{"formula": "1T-TiSe2", "case": "isolated sheet, 1 monolayer", "xc": "rev-vdW-DF2", "formation energy [eV per atom]": -1.1}
{"formula": "monoclinic GaIn2As2Sb", "sg": "Cm, monoclinic", "xc": "PBEsol", "formation energy [eV per atom]": -0.2}
{"formula": "W3Se5S", "case": "sheet", "xc": "r²SCAN", "remark": "doubtful: it includes the strain energy of another functional's geometry", "formation energy [eV per atom]": -0.6}
{"formula": "tetragonal PbSnSeTe", "sg": "P4/nmm, tetragonal", "xc": "r²SCAN", "formation energy [eV per atom]": -0.5}
{"formula": "monoclinic ordered Bi4Te1.5Se1.5", "sg": "C2/m, monoclinic", "xc": "PET-OMAD-S+D3(BJ) (machine-learned potential)", "formation energy [eV per atom]": -0.2}
{"formula": "monoclinic Pt2SnS6", "sg": "C2/m, monoclinic", "case": "isolated sheet, 1 monolayer", "xc": "r2SCAN+rVV10", "remark": "doubtful: it includes the strain energy of another functional's geometry", "formation energy [eV per atom]": -0.5}
{"formula": "orthorhombic Sn3Se2Te", "sg": "Immm, orthorhombic", "xc": "r²SCAN", "formation energy [eV per atom]": -0.3}
{"formula": "cubic ordered Na0.75Li0.25H", "sg": "Pm-3m, cubic", "xc": "PBE", "formation energy [eV per atom]": -0.2}
{"formula": "Ag4AlIn3", "sg": "P-6m2", "xc": "PET-OMAD-S (machine-learned potential)", "formation energy [eV per atom]": 0.0}
{"formula": "rhombohedral ordered InSe0.5S0.5", "sg": "R3m, rhombohedral", "case": "isolated sheet, 1 monolayer", "xc": "PBE+D3(BJ)", "formation energy [eV per atom]": -0.5}
{"formula": "YScN2", "sg": "P4/mmm", "xc": "r²SCAN", "remark": "doubtful: it includes the strain energy of another functional's geometry", "formation energy [eV per atom]": -2.0}
{"formula": "tetragonal LiNaCs4Sb2Cl12", "sg": "I4/mmm, tetragonal", "xc": "MACE-MPA-0 (machine-learned potential)", "formation energy [eV per atom]": -1.7}
{"formula": "Ta2Si", "sg": "I4/mcm", "measured": "formation enthalpy -0.438 eV/atom (298 K)", "xc": "r²SCAN", "remark": "doubtful: it includes the strain energy of another functional's geometry", "formation energy [eV per atom]": -0.6}
{"formula": "monoclinic ordered SnS1.5Se0.5", "sg": "C2/m, monoclinic", "case": "isolated sheet, 1 monolayer", "xc": "LDA", "remark": "doubtful: it includes the strain energy of another functional's geometry", "formation energy [eV per atom]": -0.4}
{"formula": "B1 CdTe", "measured": "CdTe (F-43m): formation enthalpy -92 kJ/mol (298 K)", "xc": "PBE", "formation energy [eV per atom]": -0.3}
{"formula": "monoclinic Al4GaIn2PAs6", "sg": "Cm, monoclinic", "xc": "MACE-MPA-0 (machine-learned potential)", "formation energy [eV per atom]": -0.4}
{"formula": "cubic Y3LaN4", "sg": "Pm-3m, cubic", "xc": "optB88-vdW", "remark": "doubtful: it includes the strain energy of another functional's geometry", "formation energy [eV per atom]": -1.8}
{"formula": "hexagonal ReSTe", "sg": "P63mc, hexagonal", "case": "isolated sheet, 1 monolayer", "xc": "MACE-MPA-0 (machine-learned potential)", "remark": "doubtful: it includes the strain energy of another functional's geometry", "formation energy [eV per atom]": 0.0}
{"formula": "tetragonal BaLi4Se2I2", "sg": "P4/mmm, tetragonal", "xc": "PBEsol", "remark": "doubtful: it includes the strain energy of another functional's geometry", "formation energy [eV per atom]": -1.4}
{"formula": "spinel Si3N4", "measured": "formation enthalpy -776 kJ/mol (powder, oxide melt drop solution calorimetry)", "xc": "revPBE+D3", "remark": "doubtful: it includes the strain energy of another functional's geometry", "formation energy [eV per atom]": -0.9}
{"formula": "orthorhombic Sn8CuAu", "sg": "C222, orthorhombic", "xc": "r²SCAN", "remark": "doubtful: it includes the strain energy of another functional's geometry", "formation energy [eV per atom]": 0.1}
{"formula": "Zr2GaSb", "sg": "Amm2", "xc": "PBEsol", "formation energy [eV per atom]": -0.7}
{"formula": "monoclinic HfSi2N4", "sg": "Cc, monoclinic", "xc": "AM05", "remark": "doubtful: it includes the strain energy of another functional's geometry", "formation energy [eV per atom]": -1.2}
{"formula": "monoclinic NbTiGeSi3", "sg": "C2, monoclinic", "xc": "r²SCAN", "formation energy [eV per atom]": -0.5}